DFT results

Experimentally, BeSO4 (I-4) has a volume of 11.59 Å³/atom (diffraction). When alpha-beryllium sulfate is calculated with r2SCANh, the V/N is 11.6 Å^3/atom.
We ran r2SCAN+rVV10 on a (1 1 0)-oriented MgAl2SiN4 surface in I-42m, no. 121 and found that its surface formation energy is 2.57 J/m^2.
We ran r2SCAN on a (10-10)-oriented hexagonal Mn3Ge surface in P6_3/mmc, no. 194 and found that its work function is 4.21 eV.
When CaGe(BO3)2 in R-3, no. 148 is calculated with r2SCAN, the modulus of elasticity in shear is 75 GPa and the Young's modulus E is 192 GPa.
When La3HfSb5 in P6_3/mcm, no. 193 is calculated with r2SCAN, the theoretical density is 7.72 g/cm³, the decomposition energy (negative if stable) is -17 meV per atom, the cohesive energy E_c is 4.63 eV/atom and the total DOS at the Fermi energy is 0.30 per eV per atom.
We ran Boltzmann equation in r2SCAN on Ac6IrO12 in R-3, no. 148 and found that its fractional contribution of intermode tunnelling to κ_ph at T = 300 K from the phonon Boltzmann equation in r2SCAN is 9.00 % and its mean phonon Γ/ω (r2SCAN, 300 K) is 2.2 %.
Experimentally, Tl2SnS3 (monoclinic, C2/m) has a band gap of 1.44 eV. When Tl2SnS3 in Cmcm is calculated with HSE06, the calculated electronic band gap is 1.70 eV.
When Cs2Mg3SnP4 in Cm, no. 8 is calculated with G0W0 with spin-orbit coupling, the calculated electronic band gap is 1.10 eV.
When SmZnPO in R-3m is calculated with HSE06, the theoretical density is 6.30 g/cm³ and the decomposition energy (negative if stable) is -67 meV per atom.
We ran r2SCAN+rVV10 on a (3 1 2)-oriented ordered Mg0.5Cd0.5SnP2 surface in I-4, no. 82 (remark: may be polar) and found that its surface formation energy is 1.00 J/m^2.
We ran r2SCAN+rVV10 on a (10-17)-oriented RbBiS2 surface in R-3m, no. 166 and found that its surface formation energy is 0.43 J/m^2.
We ran r2SCAN+rVV10 on a (1 3 1)-oriented Pd3Te2 surface in Cmcm, no. 63 and found that its surface formation energy is 0.84 J/m^2.